Cu1 Er3 S7 Si1 (#173) / DFT-HSE06 (remark: 4f levels left out) / computed band gap Eg 2.82 eV
Ga4 Sb2 Sn1 Te1 (#82) / DFT-HSE06 / computed band gap Eg 0.61 eV
Au3SnP7 (P21/m) / DFT-HSE06 / computed band gap Eg 0.45 eV
S1 Se1 Sn1 (#14) / r2SCAN+rVV10 / computed band gap Eg 1.83 eV [measured: S1 Se1 Sn1 (alloy, P-3m1): band gap 1.59 eV (nanostructure, diffuse reflectance)]
Mg24 Te32 Ti1 Zn7 (#215) / DFT-HSE06 / computed band gap Eg 2.00 eV
Co1 Cu8 Ga7 O16 (#1) / DFT-HSE06 / computed band gap Eg 0.27 eV
Ag2 Si1 Te4 Zn1 (#82) / HSE06+D3 / computed band gap Eg 1.73 eV
1:2 ordered perovskite barium magnesium tantalum oxide / r2SCAN+rVV10 / computed band gap Eg 3.88 eV
F36 Ta1 Y11 (#5) / DFT-HSE06 / computed band gap Eg 3.19 eV
Ca2 Ge2 O10 Ti1 Zr1 (#2) / DFT-HSE06 / computed band gap Eg 4.93 eV
Be2SnGeAs4 (I-4) / G0W0 with spin-orbit coupling / computed band gap Eg 1.40 eV
In1 Mg2 O6 Sb1 (#146) / DFT-HSE06 / computed band gap Eg 4.07 eV
In1 S4 Sb1 (#10) / G0W0 with spin-orbit coupling / computed band gap Eg 1.25 eV
Li1 Se1 Tl1 (#129) / HSE06 with spin-orbit coupling / computed band gap Eg 1.16 eV
Cd5 S4 Se1 (#36) / HSE06+D3 / computed band gap Eg 2.03 eV
F5 Ga1 Mg1 (#2) / DFT-HSE06 / computed band gap Eg 7.98 eV
Ge1 Mn1 Tm1 (#189) / DFT-r2SCAN (remark: 4f levels left out) / computed band gap Eg 0.00 eV
Li24RuNb7O28 (P1) / DFT-HSE06 / computed band gap Eg 1.39 eV
Cs1 Cu2 Se3 (#63) / DFT-HSE06 / computed band gap Eg 0.00 eV
cubic perovskite potassium tantalum oxide / DFT-HSE06 / computed band gap Eg 3.60 eV [measured: band gap 3.5 eV (perovskite, approximate)]
Tm3O4Cl (Cmcm) / DFT-HSE06 (remark: 4f levels left out) / computed band gap Eg 5.77 eV
Sr3Ga2O6 (R3c) / DFT-r2SCAN / computed band gap Eg 3.68 eV
O16 P3 Pt1 Y4 (#1) / DFT-HSE06 / computed band gap Eg 2.07 eV
Cd1 Ge2 O5 (#2) / DFT-HSE06 / computed band gap Eg 3.69 eV
Cr1 Ni6 Zn1 (#123) / DFT-r2SCAN / computed band gap Eg 0.00 eV
Ba2Ca(BO3)2 (C2/m) / DFT-HSE06 / computed band gap Eg 5.84 eV
Ge1 K2 Se3 (#2) / HSE06+D3 / computed band gap Eg 2.70 eV
O6 Sb2 W1 (#42) / r2SCAN+rVV10 / computed band gap Eg 2.42 eV [measured: O6 Sb2 W1 (P-1): band gap 2.42 eV (nanostructure, UV-vis absorption edge of a suspension)]
As2 O8 Rb2 Ti1 (#62) / DFT-HSE06 / computed band gap Eg 5.74 eV
cubic BaTiO3 (Pm-3m) / DFT-r2SCAN / computed band gap Eg 2.16 eV [measured: band gap 3.41 eV (thermal gap from high-temperature equilibrium conductivity (above 600 C), conductivity minimum vs PO2)]
Rh1 Tc1 Ti2 (#225) / DFT-r2SCAN / computed band gap Eg 0.00 eV
Ag1 Gd1 Te2 (#113) / DFT-HSE06 / computed band gap Eg 1.47 eV